Task: estimate the HSE06 hybrid DFT result for ordered Ge1.5Si1.5C2 (No. 160).
Answer: average DOS within approximately ±0.2 eV of the Fermi level 0.162 states/eV per atom

Q: What does DFT (PBEsol) give for YLa2O4Cl (P4/mmm)?
A: The c11 is 157.4 GPa, the c12 is 58.86 GPa, the c13 is 20.38 GPa, the c33 is 74.36 GPa and the c44 is -1.28 GPa.

In the lab, U3O8 (C222) shows a volume of 15.08 Å³/atom (diffraction).
Q: What does r2SCAN meta-GGA give for triuranium octoxide (No. 65)?
A: The volume is 15.3 A^3/atom.

Q: What does SevenNet-l3i5 (machine-learned potential) give for GaSb2Se (No. 12) (starting from the C2/m structure)?
A: The volume is 34.5 A^3/atom.